| formula | symmetry | system | method | mean atomic volume [A^3/atom] | experiment |
|---|---|---|---|---|---|
| InAlSb2 | P-4m2 | -2.25% biaxial strain in the (001) plane | RPBE+D3 | 31.9 | - |
| In4Sn | C2/m | +1.5% biaxial strain in the (001) plane | DFT (PBE) | 27.8 | - |
| bcc Fe | - | ε_[001] = -2.4%, uniaxial | CHGNet 0.3.0 (machine-learned potential) | 11.5 | unstrained Fe (Im-3m): volume = 11.78 Å³/atom (diffraction) |
| Mo2PTe2 | R-3m | - | PBE+D3(BJ) | 20.9 | - |
| Ag2BiPO6 | R3 | +2.4% uniaxial strain along [0001] | DFT-LDA | 12.1 | - |
| Sn3Se2Te | I4/mmm | -2% biaxial strain in the (100) plane | DFT (PBEsol) | 27.3 | - |
| VTi2ZrN4 (vanadium titanium zirconium nitride) | P2/m | -2% equibiaxial strain in (010) | DFT (PBEsol) | 9.5 | - |
| W3TaS2Se6 | Pm | - | GFN1-xTB (tight binding) | 18.0 | - |
| PtNiV2O6 (platinum nickel vanadium oxide) | Pbam | - | PBE+U | 11.0 | - |
| cubic ReO3 | - | initial structure: Im-3 | DFT (PBEsol) | 13.1 | volume = 13.02 Å³/atom (diffraction) |
| ZnSnN2 (zinc tin nitride) | Ima2 | - | r2SCAN meta-GGA | 16.9 | - |
| InGaSe2 (indium gallium selenide) | R3m | - | PBE+D3(BJ) | 26.8 | - |
| MgZnO2 | P3m1 | - | PBE+D3(BJ) | 12.0 | - |
| B2 ScAl | Pm-3m | -1% biaxial strain in the (001) plane | DFT (PBEsol) | 18.6 | - |
| CaSnF4 | P4/nmm | - | PBE+D3(BJ) | 15.1 | - |
| CoCuAl intermetallic | F-43m | - | MS2 | 13.5 | - |